We ran PET-OMat, harmonic, on a structure that the potential relaxed and DFT didn't on Nd2PdPb [Pnma] and found that its minimum optical mode frequency at Γ from a machine-learning force field (MLFF, imaginary modes negative) is 36 1/cm, its highest zone-centre mode wavenumber from an ML force field neglecting LO/TO splitting is 160 1/cm, its MLIP-predicted frequency of the softest cell-doubling mode (negative for an unstable mode) is 21 1/cm, its frequency of the most unstable phonon mode with a machine-learned interatomic potential (negative, or 0 if all modes are stable) is 0 1/cm, its highest phonon frequency from a machine-learned interatomic potential is 167 1/cm and its average vibrational frequency calculated with a machine-learned force field is 85 1/cm.
When K3OsNb2O9 [P-3m1] is calculated with r2SCAN meta-GGA, the bulk modulus B0 is 200 GPa.
We ran r2SCAN meta-GGA on TlYNbO₂ [Cm, monoclinic] and found that its ΔEf is -2.25 eV per atom.
When Sr₂C₃ [C2/m, monoclinic] is calculated with diffusion Monte Carlo on cohesion (with LDA's fixed nodes), the DMC cohesive energy is 5.33 eV per atom.
When NbPO5 [P42/m] is calculated with r2SCAN meta-GGA, the ε_elec from r2SCAN is 4.64.
We ran r2SCAN meta-GGA on V₂O₅ (110) [Cc, monoclinic] and found that its E_surf is 0.43 J/m2.
We ran r²SCAN+rVV10 on chalcopyrite ZnSnN₂ and found that its computed smallest direct gap is 0.37 eV.
We ran r2SCAN meta-GGA on CuCr₄VS₈ [F4̄3m, cubic] and found that its magnetic moment is 1.00 Bohr magnetons per atom.
In experiments on AgAlS2 (I-42d), the volume is 20.80 Å³/atom (diffraction). We ran r²SCANh on chalcopyrite AgAlS₂ and found that its volume per atom is 21.2 Å3/atom.
We ran r²SCAN+rVV10 on the (201) surface of LaMnSbTe [P4/nmm] and found that its vacuum work function is 4.21 eV.
We ran r²SCAN+rVV10 on BaCdInBi2 [I-4m2] and found that its volume per atom is 33.4 Å3/atom.
When NbMoSn₂ [C2/m, monoclinic] is calculated with r2SCAN meta-GGA, the ρ is 8.54 g/cm3, the energy relative to competing phases is 76 meV atom⁻¹, the cohesive energy (E_coh) is 4.66 eV per atom and the density of states at the Fermi energy is 0.41 per eV per atom.